First-principles data

hexagonal-diamond Ge in P63/mmc, +1.2% shear strain between [11-20] and [0001]
functional: GGA-PBE
wavenumber of the lowest-lying optical phonon at the Brillouin zone centre (negative if imaginary): 52.09 cm⁻¹

rhombohedral scandium bismuth aluminum oxide (Sc2BiAlO6) in R3, +2% [0001] uniaxial strain
functional: GGA-PBE
theoretical band gap: 2.67 eV

monoclinic RbBSe3 in P21/c, +1.6% biaxial strain parallel to (100)
functional: PET-OMAD-S (machine-learned potential)
volume: 27.0 Å3/atom
experimental value: unstrained RbBSe3 (P21/c): volume = 26.77 Å³/atom (diffraction)

hcp Ir in P63/mmc, at 20 GPa
functional: r2SCAN meta-GGA
wavenumber of the lowest-lying optical phonon at the Brillouin zone centre (negative if imaginary): 135.1 cm⁻¹